DFT results

scandium gallium oxide ScGaO3 [R3c], biaxially strained by -2% in the (0001) plane; PET-MAD-S 1.6+D3(BJ) (machine-learned potential); volume 10 Å³ per atom
ordered Cd0.5Zn0.5S0.5Se0.5 [Pmm2], uniaxial strain ∥ [001]: +1.6%; Stillinger-Weber (force field); volume 24 Å³ per atom
Cu2CoNiF6 [R-3]; PBE+U; volume 12 Å³ per atom
ScInO3 [R3c], +0.5% biaxial strain in the (10-10) plane; RPBE; volume 13 Å³ per atom
rock-salt indium nitride; LAK (remark: doubtful: the cell isn't fully relaxed); volume 13 Å³ per atom [observed: InN (P63mc): volume = 15.39 Å³/atom (diffraction)]
rock-salt tin selenide, biaxially strained by +2.4% in the (110) plane; rSCAN; volume 28 Å³ per atom [observed: unstrained SnSe (Fm-3m): volume = 27.27 Å³/atom (diffraction)]
CsAuBr2Cl [Cm], at 0.5 gigapascals; PBE; volume 35 Å³ per atom
HfMoO5 [C2], at 8 GPa; PBEsol; volume 11 Å³ per atom
FeSi-type osmium monosilicide; MACE-MPA-0 (machine-learned potential); volume 13 Å³ per atom [observed: volume = 13.22 Å³/atom (diffraction)]
GeSi2O6 [C222], -1.5% biaxial strain in the (001) plane; rigid-ion Morse (force field); volume 15 Å³ per atom
rock-salt tin monophosphide; LDA; volume 21 Å³ per atom
anti-Ruddlesden-Popper Sr4Sb2O; r2SCAN; volume 31 Å³ per atom
ordered In0.5Ga0.5AlSe3 [R3], uniaxial strain ∥ [11-20]: +2%; PBEsol; volume 22 Å³ per atom
RbInPdO3 [Imm2]; PBEsol; volume 14 Å³ per atom
TaW2Mo intermetallic [C2/m], C2/m ordered phase, 44% dissimilar pairs; PET-OMat-S (machine-learned potential); volume 17 Å³ per atom
titanium nickel silicide Ti3NiSi4 [Pm], at 5 gigapascals; PET-OMat-S (machine-learned potential); volume 14 Å³ per atom
Sr2MnO4 [I4/mmm], -1% uniaxial strain along [110]; PBEsol; volume 12 Å³ per atom [observed: unstrained Sr2MnO4 (I4/mmm): volume = 12.80 Å³/atom (diffraction)]
MgCuPCl [Pmm2], uniaxial strain ∥ [100]: -0.75%; PBE; volume 23 Å³ per atom
ordered Mo0.5W0.5Te2 [C2/m], uniaxial strain ∥ [010]: +2.4%; rev-vdW-DF2; volume 26 Å³ per atom
NiFe intermetallic [Pm-3m], at 7.5 gigapascals; EAM (force field); volume 11 Å³ per atom [observed: NiFe (P4/mmm) at ambient pressure: volume = 11.49 Å³/atom (diffraction)]
barium silver silicide Ba2AgSi3 [Fddd], uniaxial strain ∥ [001]: -1.2%; PET-OMat-S+D3(BJ) (machine-learned potential); volume 26 Å³ per atom [observed: unstrained Ba2AgSi3 (Fddd): volume = 26.30 Å³/atom (diffraction)]
B2 MgAg [Pm-3m]; r2SCAN+rVV10; volume 18 Å³ per atom [observed: volume = 17.64 Å³/atom (diffraction)]
Ca2Bi [I4/mmm]; PET-MAD-S 1.6 (machine-learned potential); volume 33 Å³ per atom [observed: volume = 30.71 Å³/atom (diffraction)]
Hg3S2Se [P3m1], at 6 gigapascals; Stillinger-Weber (force field); volume 24 Å³ per atom
cesium silver chloride CsAgCl2 [P-3m1]; r2SCAN; volume 30 Å³ per atom [observed: CsAgCl2 (Cmcm): volume = 29.84 Å³/atom (diffraction)]
titanium tin sulfide TiSnS4 [Imma], uniaxial strain ∥ [001]: +0.5%; LDA; volume 20 Å³ per atom
cadmium nickel tantalum oxide Cd2NiTa2O8 [C2/c]; PBE+U; volume 13 Å³ per atom
LaYGa2O6 [P4/mmm], at 3 GPa; PBE; volume 11 Å³ per atom
SrPt2As2 [P4/nmm], +1.5% uniaxial strain along [100]; PBE; volume 21 Å³ per atom
Pb2Ru2N3F3 [Fmm2]; PBE (remark: doubtful); volume 18 Å³ per atom
IrRh3 intermetallic [P-6m2]; LDA; volume 13 Å³ per atom
AsGa2AlSb4 [P-4m2]; PBEsol; volume 30 Å³ per atom